First-principles data

Li2CdSiS4 (#5) / DFT (r2SCAN) / volume per atom: 21 A^3/atom
Hg4Zn3BeSe8 (#17) / r2SCAN+rVV10 / volume per atom: 25 A^3/atom
CaSnF6 (#148) / DFT (r2SCAN) / volume per atom: 17 A^3/atom
WRh4Zn3 (#123) / DFT (r2SCAN) / volume per atom: 14 A^3/atom
NbMo2Au2 (#139) / vdW-DF-cx / volume per atom: 16 A^3/atom
Ru3Ga2As5 (I-43m) / r2SCAN+rVV10 / volume per atom: 16 A^3/atom
Hg2ScIn3Sn2S12 (#44) / r2SCAN+rVV10 / volume per atom: 24 A^3/atom
Mg2CoIr5B2 (#127) / DFT (r2SCAN) / volume per atom: 13 A^3/atom
Ti2TaAu2B4 (P-3m1) / DFT (r2SCAN) / volume per atom: 12 A^3/atom
SrCa3Zr4O12 (R3) / DFT (r2SCAN) / volume per atom: 13 A^3/atom
Th3As (#57) / DFT (r2SCAN) / volume per atom: 31 A^3/atom
La4Ni3O12 (C2/m) / DFT (r2SCAN) / volume per atom: 12 A^3/atom
AgFe(CO3)(SeO3) (R3) / r2SCAN+U / volume per atom: 12 A^3/atom
Pd8BrF15 (R3) / r2SCAN0 / volume per atom: 13 A^3/atom
RbReO3 (#65) / r2SCANh / volume per atom: 13 A^3/atom
Fe6SnSe14 (#2), spin-unpolarized / r2SCAN+rVV10 / volume per atom: 18 A^3/atom
(NH4)2W3(S2)6S (#157) / HSE06+D3 / volume per atom: 19 A^3/atom
ε-zirconium dihydride (#139) / DFT (r2SCAN) / volume per atom: 9 A^3/atom; vs observed: volume = 9.13 Å³/atom (diffraction)
Cu11ZnGa4 (Cmm2) / DFT (r2SCAN) / volume per atom: 12 A^3/atom
Li2FeAlO4 (#20) / r2SCANh / volume per atom: 11 A^3/atom
La2TiVO6 (P21/c) / DFT (r2SCAN) / volume per atom: 12 A^3/atom
Sr4PdO5 (#87), spin-unpolarized / DFT (r2SCAN) / volume per atom: 16 A^3/atom
Y2OsI2 (#166) / r2SCAN+rVV10 / volume per atom: 31 A^3/atom
Ta7Se2S (#129) / r2SCAN+rVV10 / volume per atom: 18 A^3/atom